Relaxed structures from a DFT study of interstitial Al in BN (F-43m)

They can include metastable forms and reference structures, such as a clean host or a free molecule. Learned potentials proposed many of the starting structures, and made any amorphous part.

A periodic cell (AlB64N64, charge +1, net moment 2 μB), relaxed in r2SCAN with forces of up to 0.34 eV/Å left:
129
Lattice="-7.2194 0 7.2194 0 7.2194 7.2194 -7.2194 7.2194 0" pbc="T T T"
B -5.331 5.434 0.145
B -0.02 1.777 1.777
B -5.402 3.608 1.815
B -1.822 3.601 1.794
B -7.216 5.418 1.813
B -5.412 7.235 1.823
N -2.719 2.699 2.699
N -4.507 4.518 2.711
N -6.316 6.32 2.706
N -8.132 8.108 2.695
B -0.133 3.519 3.518
B -5.402 1.816 3.609
B -1.821 1.793 3.603
B -7.213 3.618 3.617
B -3.612 3.607 3.607
B -9.013 5.427 3.612
B -5.414 5.419 3.614
B -1.833 5.406 3.594
B -7.225 7.213 3.606
B -3.613 7.228 3.617
B -10.788 7.254 3.628
B -5.43 8.988 3.575
N -4.506 2.714 4.516
N -6.313 4.517 4.515
N -2.717 4.511 4.51
N -8.115 6.326 4.518
N -4.514 6.322 4.512
N -6.328 8.111 4.503
N -9.894 8.154 4.516
N -8.169 9.891 4.494
B -5.656 10.538 5.188
B -5.334 0.145 5.434
B -7.216 1.813 5.418
B -9.013 3.612 5.427
B -5.414 3.614 5.419
B -1.831 3.593 5.405
B -7.213 5.42 5.421
B -3.618 5.418 5.416
B -0.174 5.393 5.391
B -5.42 7.22 5.414
B -1.828 7.232 5.418
B -8.978 7.262 5.432
B -7.249 8.998 5.412
B -3.622 9.028 5.419
B -10.807 9.051 5.424
B -10.581 5.526 5.528
N -6.317 2.707 6.319
N -8.116 4.519 6.325
N -4.513 4.515 6.319
N -6.315 6.324 6.321
N -2.716 6.32 6.318
N -8.11 8.136 6.332
N -4.52 8.127 6.317
N -9.923 9.94 6.327
N -6.36 9.893 6.315
N -8.15 11.722 6.32
N -9.806 6.395 6.392
N -11.708 8.178 6.367
B -5.411 1.823 7.234
B -7.224 3.607 7.213
B -3.614 3.616 7.227
B -5.421 5.414 7.219
B -1.826 5.418 7.231
B -7.206 7.231 7.231
B -3.619 7.222 7.223
B -0.013 7.221 7.221
B -9.011 9.045 7.234
B -5.412 9.03 7.221
B -1.814 9.022 7.215
B -7.212 10.832 7.225
B -10.787 3.627 7.255
B -8.978 5.433 7.262
B -10.789 7.265 7.266
N -8.132 2.696 8.106
N -6.328 4.506 8.11
N -8.11 6.333 8.135
N -4.521 6.317 8.125
N -13.54 8.107 8.104
N -6.306 8.133 8.13
N -2.713 8.118 8.116
N -11.734 9.922 8.121
N -8.112 9.944 8.133
N -4.508 9.936 8.117
N -9.933 11.738 8.13
N -6.298 11.738 8.128
N -8.12 13.531 8.113
N -9.892 4.517 8.153
N -11.708 6.369 8.177
N -9.904 8.153 8.151
B -5.431 3.575 8.988
B -7.249 5.412 8.998
B -3.622 5.418 9.028
B -9.011 7.235 9.045
B -5.412 7.222 9.029
B -1.814 7.214 9.023
B -10.824 9.04 9.039
B -7.207 9.036 9.034
B -3.615 9.022 9.022
B -9.023 10.841 9.036
B -10.807 5.423 9.051
N -8.171 4.496 9.888
N -9.923 6.329 9.937
N -6.359 6.318 9.891
N -11.732 8.122 9.92
N -8.112 8.135 9.942
N -4.508 8.119 9.935
N -13.571 9.885 9.884
N -9.926 9.946 9.943
N -6.307 9.935 9.933
N -11.75 11.685 9.881
N -8.117 11.739 9.93
N -9.932 13.535 9.934
B -5.658 5.186 10.54
B -7.213 7.225 10.831
B -9.023 9.037 10.84
B -10.842 10.838 10.838
N -13.757 11.599 11.596
N -8.151 6.322 11.72
N -9.933 8.134 11.737
N -6.298 8.13 11.736
N -11.75 9.883 11.682
N -8.117 9.932 11.737
N -9.911 11.757 11.755
N -11.526 13.726 11.896
Al -12.508 12.442 12.443
N -8.121 8.115 13.529
N -9.931 9.935 13.533
N -13.511 13.518 13.516
N -11.522 11.899 13.724

A periodic cell (AlB64N64, charge +2, net moment 1 μB), relaxed in r2SCAN with forces of up to 0.61 eV/Å left:
129
Lattice="-7.2194 0 7.2194 0 7.2194 7.2194 -7.2194 7.2194 0" pbc="T T T"
B -0.031 0.011 0.019
B -3.542 3.594 0.068
B -5.305 5.418 0.237
B -0.017 1.786 1.783
B -5.402 3.594 1.822
B -1.804 3.596 1.807
B -7.225 5.418 1.816
B -3.575 5.415 1.845
B -5.419 7.239 1.833
N -2.717 2.695 2.702
N -4.507 4.511 2.71
N -6.321 6.316 2.706
N -8.134 8.109 2.695
B -0.091 3.551 3.52
B -3.593 0.011 3.581
B -5.414 1.817 3.598
B -1.828 1.786 3.595
B -7.219 3.613 3.611
B -3.616 3.602 3.607
B -9.013 5.418 3.604
B -5.416 5.413 3.613
B -1.834 5.408 3.591
B -7.228 7.21 3.603
B -3.615 7.225 3.615
B -5.428 8.987 3.57
N -4.516 2.703 4.507
N -6.32 4.511 4.509
N -2.718 4.508 4.503
N -8.122 6.315 4.507
N -4.517 6.32 4.506
N -9.939 8.109 4.505
N -6.331 8.109 4.496
N -8.157 9.902 4.487
B -5.658 10.508 5.173
B -5.425 0.116 5.406
B -7.232 1.817 5.416
B -3.61 1.811 5.406
B -9.008 3.594 5.428
B -5.419 3.61 5.411
B -1.838 3.588 5.395
B -7.217 5.413 5.414
B -3.624 5.414 5.407
B -0.207 5.421 5.385
B -8.998 7.239 5.411
B -5.423 7.217 5.407
B -1.839 7.239 5.415
B -7.26 8.987 5.402
B -3.62 9.027 5.42
B -10.59 5.414 5.528
N -6.322 2.703 6.312
N -8.118 4.511 6.321
N -4.518 4.511 6.309
N -6.321 6.32 6.311
N -2.72 6.319 6.309
N -9.852 6.37 6.344
N -11.729 8.128 6.318
N -8.13 8.121 6.312
N -4.521 8.126 6.308
N -9.935 9.923 6.308
N -6.371 9.884 6.304
N -8.155 11.724 6.308
B -5.424 1.811 7.22
B -7.223 3.603 7.215
B -3.62 3.609 7.21
B -5.422 5.414 7.207
B -1.833 5.419 7.223
B -10.807 7.245 7.243
B -7.216 7.225 7.214
B -3.619 7.222 7.212
B -9.024 9.033 7.216
B -5.412 9.027 7.209
B -1.81 9.016 7.22
B -7.221 10.826 7.215
B -8.985 5.415 7.255
N -8.126 2.695 8.111
N -6.325 4.508 8.111
N -8.114 6.327 8.126
N -4.52 6.319 8.109
N -13.544 8.109 8.109
N -9.921 8.139 8.126
N -6.316 8.136 8.108
N -2.715 8.115 8.115
N -11.738 9.923 8.112
N -8.121 9.94 8.116
N -4.507 9.925 8.121
N -9.934 11.731 8.112
N -6.3 11.73 8.136
N -8.128 13.528 8.114
N -9.877 4.506 8.17
N -11.704 6.371 8.196
B -5.435 3.587 8.991
B -7.24 5.408 8.996
B -3.607 5.419 8.997
B -9.021 7.231 9.029
B -5.416 7.239 8.991
B -1.813 7.217 9.018
B -10.832 9.033 9.026
B -7.217 9.034 9.019
B -3.612 9.018 9.02
B -9.027 10.836 9.022
N -8.151 4.504 9.896
N -9.922 6.327 9.934
N -6.337 6.332 9.885
N -11.735 8.121 9.918
N -8.123 8.134 9.924
N -4.518 8.116 9.919
N -13.56 9.902 9.89
N -9.932 9.941 9.928
N -6.316 9.928 9.924
N -11.739 11.724 9.891
N -8.123 11.734 9.923
N -9.934 13.528 9.919
B -5.448 5.416 10.623
B -7.235 7.236 10.814
B -9.03 9.034 10.831
B -10.835 10.827 10.829
N -13.68 11.673 11.584
N -8.162 6.334 11.71
N -9.939 8.136 11.732
N -6.328 8.135 11.72
N -11.742 9.885 11.677
N -8.123 9.928 11.731
N -9.91 11.731 11.746
N -11.739 13.55 11.712
Al -12.594 12.369 12.671
N -8.128 8.116 13.53
N -9.924 9.924 13.541
N -13.556 13.549 13.531
N -11.487 11.868 13.777

A periodic cell (AlB64N64, charge +2, net moment 1 μB), relaxed in r2SCAN with forces of up to 0.30 eV/Å left:
129
Lattice="-7.2194 0 7.2194 0 7.2194 7.2194 -7.2194 7.2194 0" pbc="T T T"
Al -6.423 4.793 2.591
N -2.726 2.705 2.683
N -4.516 4.526 2.685
N -8.129 8.118 2.687
N -6.185 6.468 2.834
B -1.817 1.799 3.588
B -3.61 3.592 3.604
B -7.216 7.264 3.621
B -5.265 5.619 3.757
N -4.533 2.704 4.485
N -6.334 4.526 4.501
N -2.732 4.512 4.482
N -8.135 6.317 4.48
N -9.948 8.116 4.482
N -6.328 8.154 4.519
N -8.144 9.922 4.479
N -4.439 6.384 4.579
B -3.625 1.791 5.393
B -5.415 3.592 5.41
B -1.833 3.595 5.367
B -7.258 5.439 5.414
B -3.595 5.416 5.424
B -9.049 7.222 5.389
B -5.429 7.266 5.434
B -7.243 9.027 5.389
N -8.157 11.716 6.245
N -6.334 2.706 6.291
N -8.14 4.516 6.291
N -4.535 4.513 6.285
N -9.947 6.316 6.288
N -6.334 6.325 6.293
N -2.728 6.318 6.289
N -11.754 8.117 6.289
N -8.146 8.115 6.285
N -4.524 8.138 6.308
N -9.956 9.918 6.281
N -6.341 9.916 6.279
B -7.28 10.779 7.134
B -5.431 1.798 7.202
B -7.236 3.612 7.203
B -3.652 3.595 7.186
B -9.043 5.421 7.195
B -5.437 5.415 7.201
B -1.864 5.401 7.153
B -10.85 7.221 7.189
B -7.248 7.217 7.195
B -3.625 7.222 7.204
B -9.063 8.999 7.177
B -5.441 9.011 7.178
N -6.354 11.688 8.019
N -8.202 13.593 8.033
N -8.136 2.709 8.1
N -9.944 4.516 8.097
N -6.336 4.513 8.095
N -11.757 6.318 8.102
N -8.143 6.317 8.095
N -4.534 6.321 8.095
N -13.55 8.118 8.107
N -9.953 8.115 8.091
N -6.338 8.122 8.092
N -2.721 8.124 8.103
N -11.757 9.921 8.092
N -8.162 9.894 8.075
N -4.5 9.898 8.072
N -9.99 11.717 8.077
B -7.731 12.331 8.509
B -5.337 10.686 8.929
B -7.232 1.805 9.006
B -9.035 3.611 9.002
B -5.436 3.608 9.001
B -10.825 5.438 8.981
B -7.238 5.414 9
B -3.647 5.409 8.995
B -9.044 7.219 8.991
B -5.438 7.212 9
B -1.826 7.231 9.007
B -12.618 7.264 9.024
B -10.85 9.028 8.997
B -7.268 8.991 8.969
B -3.602 9.001 9.008
B -9.104 10.78 8.958
N -8.142 4.514 9.9
N -9.944 6.325 9.901
N -6.337 6.317 9.899
N -8.142 8.122 9.898
N -4.53 8.12 9.899
N -11.717 8.153 9.908
N -13.553 9.928 9.903
N -9.956 9.916 9.896
N -6.339 9.917 9.896
N -11.753 11.732 9.901
N -8.217 11.688 9.883
N -9.949 13.536 9.894
B -7.238 3.609 10.801
B -9.039 5.415 10.801
B -5.436 5.411 10.803
B -7.238 7.212 10.801
B -3.631 7.214 10.808
B -10.804 7.265 10.811
B -12.644 9.044 10.813
B -9.059 9.009 10.797
B -5.41 8.994 10.827
B -10.854 10.832 10.803
B -9.074 12.659 10.814
B -7.308 10.692 10.904
N -8.141 6.32 11.702
N -9.928 8.138 11.713
N -6.336 8.12 11.706
N -11.744 9.938 11.712
N -8.164 9.896 11.736
N -13.556 11.73 11.703
N -9.943 11.735 11.704
N -11.752 13.533 11.704
B -7.243 5.41 12.591
B -9.034 7.221 12.612
B -5.43 7.215 12.608
B -10.843 9.04 12.614
B -7.229 9.002 12.636
B -12.655 10.832 12.604
B -9.058 10.841 12.629
B -10.849 12.639 12.608
N -8.134 8.124 13.515
N -9.939 9.934 13.515
N -11.751 11.735 13.512
N -13.56 13.536 13.507
B -7.231 7.231 14.411
B -9.034 9.029 14.424
B -10.828 10.841 14.399
B -12.643 12.658 14.384

A periodic cell (AlB64N64, charge +1), relaxed in r2SCAN with forces of up to 0.51 eV/Å left:
129
Lattice="-7.2194 0 7.2194 0 7.2194 7.2194 -7.2194 7.2194 0" pbc="T T T"
N -6.29 6.287 2.389
N -4.434 4.43 2.474
N -8.227 8.223 2.612
N -2.74 2.735 2.704
B -5.366 5.362 2.907
B -3.63 0.02 3.615
B -5.437 1.831 3.614
B -1.845 1.841 3.59
B -7.244 3.632 3.636
B -3.629 3.624 3.58
B -0.024 3.626 3.615
B -1.836 5.433 3.614
Al -7.213 7.209 3.588
B -3.637 7.24 3.636
B -5.419 5.414 4.33
N -4.545 2.751 4.51
N -2.755 4.541 4.51
N -9.945 8.143 4.509
N -8.147 9.941 4.509
N -8.217 6.233 4.622
N -6.237 8.213 4.622
N -6.419 4.486 4.734
N -4.49 6.415 4.734
B -7.239 1.819 5.422
B -3.626 1.83 5.412
B -9.053 3.623 5.43
B -1.834 3.622 5.412
B -0.028 5.429 5.407
B -9.064 7.227 5.441
B -1.824 7.235 5.422
B -3.628 9.048 5.429
B -7.231 9.06 5.441
B -5.436 10.846 5.411
B -5.432 3.576 5.511
B -3.58 5.428 5.511
B -7.319 5.413 5.551
B -5.418 7.316 5.551
N -9.954 6.34 6.322
N -8.145 8.141 6.328
N -11.748 8.151 6.303
N -9.95 9.946 6.321
N -6.344 9.951 6.322
N -8.155 11.743 6.303
N -6.339 2.704 6.353
N -8.172 4.511 6.379
N -4.523 4.518 6.37
N -2.708 6.334 6.352
N -6.355 6.351 6.385
N -4.515 8.167 6.38
B -5.431 1.823 7.222
B -7.25 3.624 7.25
B -9.048 5.433 7.231
B -1.827 5.427 7.221
B -10.834 7.248 7.191
B -3.628 7.246 7.249
B -9.048 9.043 7.227
B -5.438 9.044 7.23
B -1.828 9.043 7.221
B -7.252 10.83 7.191
B -5.439 5.435 7.271
B -7.256 7.252 7.262
B -10.838 10.834 7.255
N -8.144 2.736 8.115
N -9.919 4.527 8.086
N -6.341 4.526 8.145
N -11.716 6.347 8.051
N -8.156 6.34 8.144
N -4.53 6.338 8.146
N -9.949 8.142 8.124
N -2.74 8.14 8.116
N -13.557 8.16 8.088
N -6.344 8.152 8.144
N -11.75 9.936 8.139
N -8.147 9.945 8.124
N -4.532 9.915 8.086
N -9.94 11.746 8.139
N -6.351 11.712 8.05
N -8.164 13.552 8.088
B -10.784 5.433 8.922
B -12.621 7.271 8.9
B -5.437 10.78 8.922
B -7.274 12.617 8.9
B -7.257 1.847 9.001
B -9.042 3.63 9.022
B -5.434 3.623 9.043
B -7.247 5.435 9.043
B -3.627 5.43 9.043
B -9.053 7.245 9.037
B -5.439 7.243 9.043
B -1.851 7.253 9.001
B -10.845 9.038 9.035
B -7.249 9.049 9.037
B -3.635 9.038 9.021
B -9.042 10.841 9.035
N -8.152 4.529 9.934
N -9.972 6.324 9.932
N -6.341 6.337 9.936
N -11.763 8.118 9.931
N -8.149 8.145 9.937
N -4.533 8.148 9.933
N -13.56 9.937 9.936
N -9.945 9.941 9.935
N -6.328 9.967 9.932
N -11.751 11.747 9.935
N -8.122 11.76 9.931
N -9.941 13.556 9.936
B -5.436 5.432 10.835
B -7.244 7.24 10.835
B -9.047 9.043 10.84
B -10.849 10.845 10.839
B -12.631 9.06 10.857
B -9.064 12.627 10.857
N -8.151 6.336 11.73
N -9.951 8.139 11.74
N -6.339 8.147 11.73
N -8.143 9.947 11.741
N -11.736 9.954 11.733
N -13.56 11.747 11.731
N -9.958 11.732 11.734
N -11.751 13.556 11.73
B -5.433 7.243 12.627
B -10.85 12.652 12.631
N -8.147 8.142 13.531
N -9.944 9.939 13.533
N -11.749 11.744 13.521
N -13.561 13.556 13.521
B -7.246 7.241 14.418
B -10.843 10.839 14.418
B -12.651 12.647 14.394

A periodic cell (AlB64N64, net moment 1 μB), relaxed in r2SCAN with forces of up to 0.39 eV/Å left:
129
Lattice="-7.2194 0 7.2194 0 7.2194 7.2194 -7.2194 7.2194 0" pbc="T T T"
B -1.812 1.798 0.032
B -3.604 3.606 0.026
B -5.424 5.394 0.038
B -3.604 1.796 1.84
B -5.408 3.599 1.832
B -1.812 3.605 1.837
B -7.21 5.404 1.832
B -3.626 5.401 1.833
B -9.014 7.211 1.832
B -5.423 7.196 1.841
B -7.226 9.015 1.839
N -2.703 2.688 2.749
N -4.505 4.485 2.747
N -6.31 6.304 2.737
N -8.086 8.113 2.712
B -7.229 3.604 3.63
B -9.006 5.401 3.63
B -5.408 5.402 3.636
B -1.813 5.395 3.628
B -10.798 7.22 3.642
B -7.187 7.201 3.627
B -3.603 7.207 3.628
B -8.948 9.011 3.598
B -5.396 9.016 3.627
B -3.618 3.579 3.652
N -9.719 8.048 4.45
N -4.684 2.732 4.486
N -6.332 4.517 4.534
N -2.703 4.48 4.544
N -8.054 6.277 4.513
N -4.501 6.3 4.533
N -6.288 8.11 4.529
N -8.069 9.927 4.525
B -9.028 3.604 5.436
B -5.492 3.643 5.448
B -10.802 5.388 5.417
B -7.203 5.4 5.438
B -3.602 5.392 5.436
B -8.916 7.146 5.409
B -5.395 7.204 5.439
B -1.812 7.201 5.435
B -7.171 9.014 5.44
B -3.604 9.016 5.437
B -5.397 10.825 5.437
B -8.94 10.861 5.446
B -7.226 12.613 5.438
B -4.291 1.773 5.46
B -10.092 8.829 5.66
N -9.817 6.211 6.232
N -8.115 4.498 6.341
N -4.502 4.481 6.331
N -6.29 6.294 6.343
N -2.705 6.298 6.341
N -12.204 8.126 6.307
N -4.5 8.11 6.342
N -6.289 9.923 6.342
N -8.081 11.744 6.34
N -6.4 2.747 6.354
N -8.038 8.1 6.354
N -9.694 10.019 6.418
Al -10.828 7.349 7.11
B -9.007 5.391 7.225
B -5.4 5.395 7.249
B -3.603 7.206 7.247
B -5.396 9.015 7.249
B -10.786 10.814 7.236
B -9.012 12.624 7.244
B -5.581 1.822 7.281
B -7.253 3.622 7.251
B -7.179 7.199 7.254
B -8.908 9.051 7.313
B -7.185 10.829 7.255
B -7.246 14.419 7.252
N -9.927 4.507 8.145
N -6.314 4.502 8.145
N -8.112 6.309 8.141
N -4.499 6.301 8.148
N -11.726 9.9 8.113
N -9.913 11.724 8.15
N -6.309 11.717 8.149
N -8.136 2.705 8.156
N -11.791 6.259 8.194
N -13.589 8.112 8.182
N -6.291 8.108 8.156
N -2.706 8.11 8.152
N -9.813 8.221 8.244
N -8.048 9.941 8.18
N -4.501 9.918 8.151
N -8.126 13.521 8.152
B -7.216 5.405 9.046
B -12.623 10.821 9.039
B -9.005 7.227 9.063
B -5.402 7.203 9.055
B -10.8 9.036 9.066
B -7.202 9.017 9.055
B -9.004 10.826 9.057
B -10.815 12.623 9.051
N -8.118 4.502 9.948
N -9.927 6.305 9.944
N -6.316 6.304 9.945
N -11.719 8.113 9.944
N -13.519 9.92 9.94
N -6.334 9.919 9.933
N -11.723 11.724 9.943
N -8.114 11.726 9.948
N -8.116 8.109 9.953
N -4.508 8.118 9.965
N -9.923 9.939 9.96
N -9.917 13.527 9.952
B -7.256 7.2 10.829
B -9.027 9.017 10.849
B -5.497 9.005 10.805
B -14.41 10.827 10.845
B -10.818 10.823 10.849
B -12.625 12.63 10.847
N -8.137 6.294 11.745
N -6.404 8.096 11.7
N -8.137 9.924 11.748
N -13.52 11.729 11.749
N -9.924 11.712 11.732
N -9.925 8.111 11.751
N -11.72 9.92 11.75
N -11.734 13.55 11.766
B -5.592 7.165 12.624
B -7.266 9.021 12.649
N -8.137 8.11 13.56
N -9.926 9.919 13.559
N -11.721 11.728 13.557
N -13.592 13.485 13.558

A periodic cell (AlB64N64, charge -1), relaxed in r2SCAN with forces of up to 0.32 eV/Å left:
129
Lattice="-7.2194 0 7.2194 0 7.2194 7.2194 -7.2194 7.2194 0" pbc="T T T"
B -1.798 1.797 0.035
B -3.608 3.597 0.031
B -7.227 7.204 0.022
B -1.815 3.597 1.824
B -5.515 7.171 1.798
B -7.224 9.004 1.826
B -3.711 5.4 1.863
N -2.701 2.679 2.723
N -4.524 4.369 2.685
N -6.419 6.282 2.675
N -8.128 8.104 2.724
B -4.2 6.632 3.347
B -5.321 5.468 3.458
B -5.415 1.793 3.628
B -3.624 3.565 3.615
B -7.198 3.661 3.629
B -1.805 5.395 3.644
B -10.82 7.196 3.627
B -7.244 7.173 3.625
B -9.022 9 3.623
B -7.215 10.803 3.63
B -5.457 8.962 3.655
N -4.516 2.682 4.53
N -6.318 4.49 4.546
N -2.719 4.505 4.517
N -8.131 6.297 4.545
N -9.926 8.098 4.527
N -8.12 9.907 4.521
N -6.343 8.088 4.557
N -4.543 6.265 4.694
B -5.422 3.617 5.422
B -10.829 5.394 5.443
B -7.2 5.393 5.425
B -12.631 7.198 5.441
B -9.02 7.192 5.431
B -10.827 9.01 5.42
B -7.22 8.995 5.431
B -9.026 10.817 5.41
B -5.416 10.799 5.436
B -7.22 12.613 5.435
B -7.183 1.803 5.475
B -9.011 3.625 5.472
B -3.618 5.406 5.458
B -5.412 7.197 5.473
B -1.79 7.227 5.45
B -3.583 9.029 5.463
N -4.519 4.505 6.327
N -9.93 6.298 6.346
N -2.693 6.321 6.332
N -11.725 8.106 6.342
N -8.117 8.093 6.318
N -4.497 8.117 6.346
N -9.922 9.916 6.286
N -6.312 9.903 6.325
N -8.123 11.716 6.32
N -6.301 2.696 6.355
N -8.115 4.508 6.357
N -6.32 6.301 6.36
B -3.617 3.633 7.2
B -9.033 5.381 7.243
B -5.41 5.399 7.243
B -10.858 7.179 7.236
B -7.204 7.202 7.226
B -3.601 7.21 7.239
B -12.634 9.009 7.249
B -8.993 9.028 7.207
B -5.402 9.006 7.231
B -7.203 10.817 7.228
B -9.021 12.645 7.23
B -5.432 12.603 7.229
B -7.211 3.596 7.254
N -9.932 4.493 8.135
N -11.771 6.291 8.106
N -8.094 6.281 8.134
N -4.511 6.305 8.143
N -13.562 8.113 8.117
N -9.887 8.074 8.128
N -6.313 8.101 8.14
N -2.702 8.107 8.143
N -8.064 9.888 8.086
N -4.513 9.891 8.126
N -11.751 9.95 8.104
N -6.324 11.7 8.129
N -9.949 11.781 8.084
N -8.134 13.521 8.127
N -8.119 2.698 8.151
N -6.31 4.493 8.158
B -10.439 9.475 8.616
B -9.256 10.586 8.765
B -8.93 7.14 8.976
B -5.406 7.204 9.041
B -7.201 9.032 9.027
B -3.608 9.002 9.04
B -5.425 10.768 9.03
B -10.812 12.627 9.036
B -9.023 14.415 9.041
B -7.201 5.381 9.057
B -12.623 10.802 9.054
B -7.274 12.585 9.06
N -8.121 4.496 9.949
N -9.92 6.268 9.926
N -4.511 8.101 9.945
N -13.534 9.899 9.949
N -6.324 9.898 9.942
N -9.923 13.516 9.945
N -6.31 6.3 9.95
N -11.957 7.955 10.008
N -8.112 8.117 9.958
N -11.716 11.707 9.95
N -8.097 11.739 9.98
Al -10.256 8.124 10.131
N -9.892 9.927 10.07
B -8.996 12.594 10.835
B -7.205 7.194 10.87
B -10.832 10.823 10.892
B -12.624 12.611 10.853
B -8.868 9.136 11.021
N -13.532 11.71 11.745
N -8.121 6.305 11.751
N -6.31 8.106 11.758
N -11.734 9.897 11.758
N -8.04 9.978 11.813
N -9.924 11.719 11.773
N -11.728 13.517 11.752
N -9.795 8.23 11.854
N -13.542 13.516 13.545
N -8.102 8.116 13.576
N -9.917 9.934 13.583
N -11.736 11.706 13.551

A periodic cell (AlB64N64, charge +2, net moment 1 μB), relaxed in r2SCAN with forces of up to 0.56 eV/Å left:
129
Lattice="-7.2194 0 7.2194 0 7.2194 7.2194 -7.2194 7.2194 0" pbc="T T T"
N -6.296 6.293 2.446
N -4.449 4.445 2.55
N -8.237 8.233 2.602
N -2.743 2.739 2.708
B -5.383 5.38 2.893
B -3.632 0.017 3.616
B -1.848 1.845 3.591
B -3.61 3.606 3.611
B -0.021 3.628 3.615
B -1.822 5.432 3.614
Al -7.249 7.245 3.605
B -5.418 5.414 4.414
N -4.538 2.736 4.515
N -2.74 4.534 4.514
N -9.944 8.14 4.51
N -8.144 9.94 4.51
N -8.225 6.232 4.618
N -6.237 8.221 4.618
N -6.41 4.475 4.676
N -4.479 6.406 4.676
B -3.621 1.817 5.419
B -1.822 3.617 5.419
B -0.024 5.428 5.409
B -9.072 7.228 5.445
B -1.818 7.235 5.419
B -7.232 9.067 5.445
B -5.413 3.551 5.505
B -7.336 5.426 5.539
B -3.555 5.409 5.505
B -5.431 7.332 5.539
N -6.339 2.706 6.345
N -9.958 6.338 6.327
N -2.71 6.335 6.345
N -11.748 8.146 6.309
N -8.144 8.139 6.325
N -9.946 9.942 6.321
N -6.342 9.954 6.327
N -8.15 11.743 6.309
N -8.166 4.509 6.368
N -4.523 4.519 6.353
N -6.35 6.346 6.362
N -4.513 8.162 6.369
B -5.428 1.821 7.222
B -7.247 3.626 7.247
B -9.05 5.436 7.231
B -1.825 5.424 7.222
B -10.835 7.247 7.197
B -3.63 7.243 7.246
B -9.046 9.041 7.226
B -5.441 9.046 7.231
B -1.829 9.044 7.218
B -7.251 10.831 7.197
B -5.437 5.433 7.269
B -7.256 7.252 7.254
B -10.834 10.83 7.251
N -8.145 2.74 8.11
N -9.93 4.528 8.099
N -6.339 4.528 8.139
N -11.723 6.347 8.071
N -8.151 6.339 8.136
N -4.532 6.335 8.139
N -9.947 8.141 8.123
N -6.343 8.147 8.136
N -2.745 8.141 8.111
N -13.559 8.157 8.095
N -11.749 9.938 8.133
N -8.146 9.943 8.123
N -4.532 9.926 8.099
N -9.942 11.745 8.133
N -6.351 11.719 8.071
N -8.162 13.554 8.095
B -10.776 5.453 8.937
B -12.612 7.289 8.912
B -5.457 10.772 8.937
B -7.292 12.608 8.913
B -7.26 1.856 8.999
B -9.04 3.632 9.025
B -5.433 3.626 9.04
B -7.243 5.435 9.04
B -3.63 5.428 9.04
B -9.044 7.247 9.029
B -5.44 7.239 9.04
B -1.86 7.256 8.999
B -10.841 9.045 9.028
B -7.252 9.039 9.029
B -3.636 9.036 9.025
B -9.049 10.836 9.028
N -8.148 4.53 9.932
N -9.96 6.329 9.929
N -6.34 6.335 9.933
N -11.758 8.127 9.929
N -8.147 8.142 9.933
N -4.534 8.144 9.932
N -13.559 9.94 9.934
N -9.946 9.942 9.931
N -6.333 9.956 9.929
N -11.751 11.747 9.933
N -8.131 11.755 9.928
N -9.944 13.555 9.934
B -5.436 5.432 10.834
B -7.24 7.237 10.832
B -10.83 7.261 10.827
B -9.047 9.043 10.833
B -5.436 9.036 10.834
B -10.85 10.847 10.837
B -7.265 10.826 10.827
B -12.629 9.071 10.854
B -9.075 12.625 10.854
N -8.147 6.335 11.73
N -9.948 8.14 11.736
N -6.338 8.143 11.731
N -8.144 9.944 11.736
N -11.736 9.957 11.732
N -13.559 11.747 11.731
N -9.961 11.732 11.733
N -11.751 13.555 11.731
B -5.432 7.239 12.628
B -7.24 9.033 12.638
B -10.845 9.054 12.643
B -9.058 10.841 12.644
B -12.655 10.85 12.632
B -10.854 12.651 12.632
N -8.146 8.141 13.532
N -9.946 9.941 13.535
N -11.751 11.747 13.527
N -13.559 13.555 13.525
B -7.244 7.239 14.419
B -10.848 10.844 14.421
B -12.653 12.649 14.399
